Computed values

Compound; Space group; Case; Method; Remark; Result; experiment
HfZrMo; -; slab model of the (100) surface, thickness ~8 Å, Sc replacing the outermost Zr atoms; vdW-DF3-opt2; -; mean density of states in a window of roughly ±0.2 eV centred on EF 1.386 states/eV per atom; -
cubic potassium tantalate; Pm3̄m; Co_Ta defect, on 1 of 8 sublattice sites; PBEsol0; doubtful: the moment doesn't fit the electron count, so bands are partly filled on this k-mesh; "computed widest gap in the density of states around EF 0.590 eV; computed E_gap (HOMO-LUMO) 0.000 eV; net spin magnetisation per cell 3.5 μB; highest spin magnetic moment among all atomic sites 2.249 μB"; undoped KTaO3 (Pm-3m): band gap = 3.5 eV (powder, diffuse reflectance)
Sr8Sn6SiGe; Fmm2; -; MACE-MPA-0 (machine-learned potential); -; "transverse acoustic velocity vT in polycrystalline form 2.125 km/s; Debye characteristic temperature from elastic data 218.0 K"; -
monoclinic PdCo₃SiGe₃ (010); Cm; film thickness 5.4 Å; r2SCAN; -; "average nearest-neighbor distance ⟨dNN⟩ 2.299 Å; slab thickness d between the centres of the outermost atoms 4.181 Å; closest atom–atom distance 2.226 Å"; -
trigonal BaLaAl₂Ge₂ (112̄0); P3̄m1; film thickness 6.4 Å; r²SCAN+SOC; doubtful: it includes the strain energy of another functional's geometry; surface energy γ 0.9 J/m²; -
tetragonal Mn₂CuCoSe₄; P4̄2m; -; rSCAN; doubtful; average volume per atom 23 Å^3/atom; -
SrScCuTe3; Cmcm; (110) surface, 12.1 Å film; r2SCAN; -; computed Eg 0.9 eV; -
cubic ScAuZnIn (110); F4̄3m; film thickness 7.0 Å; r2SCAN; -; surface energy γ 1.0 J/m²; -
InGaAs2; Pmc21; -; r²SCAN+D3(BJ); -; "computed widest gap in the density of states around EF 0.447 eV; computed E_gap (HOMO-LUMO) 0.447 eV"; Ga0.5In0.5As (alloy): band gap = 0.8 eV (polycrystal, 100 K, direct, n = 5e16 to 2.5e18 cm-3, photoconductivity)
tetragonal BaSrTi₂Sn₄O₁₂; I4mm; -; AM05; doubtful: it includes the strain energy of another functional's geometry; E_f -2.2 eV/atom; -
η-carbide Nb₃Cr₃C; -; W_Cr defect (6-fold site), on 1 of 12 sublattice sites; r2SCAN; doubtful: the average over energy may be far from the value at the Fermi level itself, and can even change the other way; mean density of states in a window of roughly ±0.4 eV centred on EF 0.682 states/eV per atom; -
trigonal NbW₆CN₆; P3m1; -; BEEF-vdW; -; mean density of states in a window of roughly ±0.4 eV centred on EF 0.440 states/eV per atom; -